{"formula": "MgLa3Sr3Te8", "sg": "R-3m, #166", "xc": "r2SCAN+rVV10", "remark": "metallic, and in good metals electrons carry most of the heat", "bulk/shear modulus ratio": 1.87, "speed of sound (longitudinal) [km/s]": 3.66, "transverse sound velocity [km/s]": 2.05, "Debye-averaged speed of sound [km/s]": 2.28, "θ_D [K]": 204, "minimum lattice thermal conductivity κ_min [W m⁻¹ K⁻¹]": 0.39}
{"formula": "Al2NiTeO6", "sg": "C2/c, #15", "xc": "r2SCAN+U", "bulk/shear modulus ratio": 1.98, "speed of sound (longitudinal) [km/s]": 6.44, "transverse sound velocity [km/s]": 3.54, "Debye-averaged speed of sound [km/s]": 3.95, "θ_D [K]": 522, "minimum lattice thermal conductivity κ_min [W m⁻¹ K⁻¹]": 1.5}
{"formula": "GdH2Br", "sg": "R-3m, #166", "xc": "r2SCAN+rVV10", "bulk/shear modulus ratio": 1.58, "speed of sound (longitudinal) [km/s]": 3.41, "transverse sound velocity [km/s]": 1.99, "Debye-averaged speed of sound [km/s]": 2.21, "θ_D [K]": 261, "minimum lattice thermal conductivity κ_min [W m⁻¹ K⁻¹]": 0.65}
{"formula": "TaSr3O6", "sg": "P2_1/c, #14", "xc": "r2SCAN", "bulk/shear modulus ratio": 2.31, "speed of sound (longitudinal) [km/s]": 5.33, "transverse sound velocity [km/s]": 2.79, "Debye-averaged speed of sound [km/s]": 3.12, "θ_D [K]": 375, "minimum lattice thermal conductivity κ_min [W m⁻¹ K⁻¹]": 0.99}
{"formula": "cobalt monogermanide (CoGe)", "sg": "Pnma, #62", "xc": "r2SCAN", "bulk/shear modulus ratio": 1.50, "speed of sound (longitudinal) [km/s]": 5.80, "transverse sound velocity [km/s]": 3.45, "Debye-averaged speed of sound [km/s]": 3.82, "θ_D [K]": 482, "minimum lattice thermal conductivity κ_min [W m⁻¹ K⁻¹]": 1.3, "experimental value": "CoGe (P213): Debye temperature 403 K (calorimetric, T^3 term of the low-temperature heat capacity)"}
{"formula": "CaAgAlF6", "sg": "P-31c", "xc": "r2SCAN", "bulk/shear modulus ratio": 2.53, "speed of sound (longitudinal) [km/s]": 5.27, "transverse sound velocity [km/s]": 2.68, "Debye-averaged speed of sound [km/s]": 3.01, "θ_D [K]": 377, "minimum lattice thermal conductivity κ_min [W m⁻¹ K⁻¹]": 1.1}
{"formula": "AlGaTeO6", "sg": "P4_2nm, #102", "xc": "r2SCAN", "bulk/shear modulus ratio": 1.71, "speed of sound (longitudinal) [km/s]": 8.16, "transverse sound velocity [km/s]": 4.68, "Debye-averaged speed of sound [km/s]": 5.20, "θ_D [K]": 718, "minimum lattice thermal conductivity κ_min [W m⁻¹ K⁻¹]": 2.1}
{"formula": "Pd9CrV2", "sg": "P4/mmm, #123", "xc": "r2SCAN", "remark": "metallic, and in good metals electrons carry most of the heat", "bulk/shear modulus ratio": 2.46, "speed of sound (longitudinal) [km/s]": 5.06, "transverse sound velocity [km/s]": 2.60, "Debye-averaged speed of sound [km/s]": 2.91, "θ_D [K]": 354, "minimum lattice thermal conductivity κ_min [W m⁻¹ K⁻¹]": 0.95}
{"formula": "Au2MgSrSi", "sg": "I-4m2, #119", "xc": "r2SCAN", "remark": "metallic, and in good metals electrons carry most of the heat", "bulk/shear modulus ratio": 3.15, "speed of sound (longitudinal) [km/s]": 3.60, "transverse sound velocity [km/s]": 1.70, "Debye-averaged speed of sound [km/s]": 1.92, "θ_D [K]": 205, "minimum lattice thermal conductivity κ_min [W m⁻¹ K⁻¹]": 0.50}
{"formula": "NaLa2OsO6", "sg": "P21/c", "xc": "r2SCAN", "bulk/shear modulus ratio": 2.12, "speed of sound (longitudinal) [km/s]": 5.10, "transverse sound velocity [km/s]": 2.75, "Debye-averaged speed of sound [km/s]": 3.07, "θ_D [K]": 384, "minimum lattice thermal conductivity κ_min [W m⁻¹ K⁻¹]": 1.0}
{"formula": "MnAsSe4", "sg": "C2/m, #12", "xc": "r2SCAN+rVV10", "remark": "metallic, and in good metals electrons carry most of the heat", "bulk/shear modulus ratio": 1.83, "speed of sound (longitudinal) [km/s]": 3.44, "transverse sound velocity [km/s]": 1.93, "Debye-averaged speed of sound [km/s]": 2.15, "θ_D [K]": 227, "minimum lattice thermal conductivity κ_min [W m⁻¹ K⁻¹]": 0.51}
{"formula": "silver(I) dichromate (Ag2Cr2O7)", "sg": "P-1, #2", "xc": "r2SCAN", "bulk/shear modulus ratio": 3.06, "speed of sound (longitudinal) [km/s]": 3.58, "transverse sound velocity [km/s]": 1.71, "Debye-averaged speed of sound [km/s]": 1.92, "θ_D [K]": 241, "minimum lattice thermal conductivity κ_min [W m⁻¹ K⁻¹]": 0.69}
{"formula": "pyrochlore holmium stannate", "xc": "r2SCAN", "bulk/shear modulus ratio": 1.82, "speed of sound (longitudinal) [km/s]": 6.39, "transverse sound velocity [km/s]": 3.60, "Debye-averaged speed of sound [km/s]": 4.00, "θ_D [K]": 512, "minimum lattice thermal conductivity κ_min [W m⁻¹ K⁻¹]": 1.4}
{"formula": "BeZnTe2", "sg": "Pna2_1, #33", "xc": "r2SCAN+rVV10", "bulk/shear modulus ratio": 1.73, "speed of sound (longitudinal) [km/s]": 4.27, "transverse sound velocity [km/s]": 2.44, "Debye-averaged speed of sound [km/s]": 2.71, "θ_D [K]": 276, "minimum lattice thermal conductivity κ_min [W m⁻¹ K⁻¹]": 0.59}
{"formula": "SnCaF4", "sg": "P4/mmm, #123", "xc": "r2SCAN", "bulk/shear modulus ratio": 2.67, "speed of sound (longitudinal) [km/s]": 5.33, "transverse sound velocity [km/s]": 2.67, "Debye-averaged speed of sound [km/s]": 2.99, "θ_D [K]": 362, "minimum lattice thermal conductivity κ_min [W m⁻¹ K⁻¹]": 0.98}
{"formula": "Ca3Au8Si3", "sg": "C2/m", "xc": "r2SCAN", "remark": "metallic, and in good metals electrons carry most of the heat", "bulk/shear modulus ratio": 2.99, "speed of sound (longitudinal) [km/s]": 3.45, "transverse sound velocity [km/s]": 1.66, "Debye-averaged speed of sound [km/s]": 1.87, "θ_D [K]": 207, "minimum lattice thermal conductivity κ_min [W m⁻¹ K⁻¹]": 0.52}